Experiment gives K2Ca(CO3)2 (R-3m) a volume of 13.80 Å³/atom (diffraction).
Task: estimate the optB88-vdW result for buetschliite (K₂Ca(CO₃)₂).
Answer: mean atomic volume 13.6 Å^3/atom

Experiment gives Ag2Mo2O7 (P-1) a volume of 13.37 Å³/atom (diffraction).
Q: What does revPBE give for Ag2Mo2O7 in P-1 (remark: it relaxed far from the starting structure)?
A: The mean atomic volume is 28.6 Å^3/atom.

In the lab, HfRh (Pm-3m) shows a volume of 16.80 Å³/atom (diffraction).
Q: What does PET-OMat (a learned potential that was trained on PBE), at its own relaxed structure and not DFT's give for B2 HfRh?
A: The mean atomic volume is 17.4 Å^3/atom.

Task: estimate the GGA-PBE result for gamma'-molybdenum monocarbide in P6₃/mmc.
Answer: mean atomic volume 10.5 Å^3/atom

When GdPt (Pnma) is measured, the volume is 22.25 Å³/atom (diffraction).
Q: What does HSE06 hybrid DFT give for GdPt in Pnma?
A: The mean atomic volume is 22.8 Å^3/atom.

In the lab, CuSbS2 (Pnma) shows a volume of 20.70 Å³/atom (diffraction).
Task: estimate the r2SCANh result for chalcostibite copper antimony disulfide.
Answer: mean atomic volume 21.0 Å^3/atom

In experiments on TmPO4 (I41/amd), the volume is 11.62 Å³/atom (diffraction).
Q: What does GGA-PBEsol give for thulium phosphate in I4₁/amd?
A: The mean atomic volume is 11.4 Å^3/atom.

Task: estimate the MACE-MPA-0 (a learned potential that was trained on PBE), at its own relaxed structure and not DFT's result for Sc₅Ge₃ in P6₃/mcm.
Answer: mean atomic volume 20.3 Å^3/atom

Experiment gives BaHgS2 (Pmc21) a volume of 27.86 Å³/atom (296 K, diffraction).
Q: What does r2SCAN+rVV10 give for BaHgS2 in Pmc21?
A: The mean atomic volume is 27.8 Å^3/atom.

Measurements on SrCO3 (Pnma) find a volume of 12.76 Å³/atom (diffraction).
Task: estimate the r2SCAN meta-GGA result for aragonite-type strontium carbonate.
Answer: mean atomic volume 12.9 Å^3/atom

When CaMgSiO4 (Pnma) is measured, the volume is 12.20 Å³/atom (diffraction).
Q: What does revPBE+D3 give for monticellite (calcium magnesium orthosilicate)?
A: The mean atomic volume is 12.2 Å^3/atom.

As measured, GdAs (Fm-3m) has a volume of 25.08 Å³/atom (diffraction).
Q: What does rev-vdW-DF2 give for B1 gadolinium arsenide?
A: The mean atomic volume is 25.1 Å^3/atom.

Task: estimate the B3LYP result for CeNiC₂ in Amm2.
Answer: mean atomic volume 14.0 Å^3/atom

Experimentally, CsSbSe2 (P21/c) has a volume of 35.65 Å³/atom (diffraction).
Task: estimate the BLYP result for CsSbSe₂ in P2₁/c.
Answer: mean atomic volume 44.3 Å^3/atom

When Sr2RuO4 (I4/mmm) is measured, the volume is 13.64 Å³/atom (diffraction).
Task: estimate the r2SCAN meta-GGA result for K2NiF4-type distrontium ruthenate.
Answer: mean atomic volume 13.7 Å^3/atom

Experiment gives CdIn2O4 (Fd-3m) a volume of 13.75 Å³/atom (diffraction).
Q: What does BEEF-vdW give for spinel cadmium indate?
A: The mean atomic volume is 14.6 Å^3/atom.

As measured, HfMn2 (P63/mmc) has a volume of 14.79 Å³/atom (diffraction).
Q: What does HSE06 hybrid DFT give for C14 HfMn₂?
A: The mean atomic volume is 18.2 Å^3/atom.

In experiments on Na2Ta4O11 (R-3c), the volume is 11.92 Å³/atom (293 K, diffraction).
Q: What does vdW-DF2 give for Na2Ta4O11 in R-3c?
A: The mean atomic volume is 12.8 Å^3/atom.

As measured, Os2Si3 (Pbcn) has a volume of 13.74 Å³/atom (diffraction).
Q: What does PET-MAD (a learned potential that was trained on r2SCAN), at its own relaxed structure and not DFT's give for Os2Si3 in Pbcn?
A: The mean atomic volume is 14.1 Å^3/atom.

Task: estimate the r2SCAN-L result for Au₂HfAl in Fm3̄m.
Answer: mean atomic volume 18.0 Å^3/atom

Experimentally, Co3Al2Si3O12 (Ia-3d) has a volume of 9.40 Å³/atom (diffraction).
Q: What does BEEF-vdW give for Co₃Al₂Si₃O₁₂ in Ia3̄d?
A: The mean atomic volume is 9.7 Å^3/atom.

Q: What does GGA-PBE give for NbMn₂ Laves phase?
A: The mean atomic volume is 13.2 Å^3/atom.

Task: estimate the LAK result for tungsten tetrachloride in C2/m.
Answer: mean atomic volume 24.0 Å^3/atom

Experimentally, KAg2PS4 (I-42m) has a volume of 22.56 Å³/atom (diffraction).
Task: estimate the HSEsol result for KAg₂PS₄ in I4̄2m.
Answer: mean atomic volume 22.1 Å^3/atom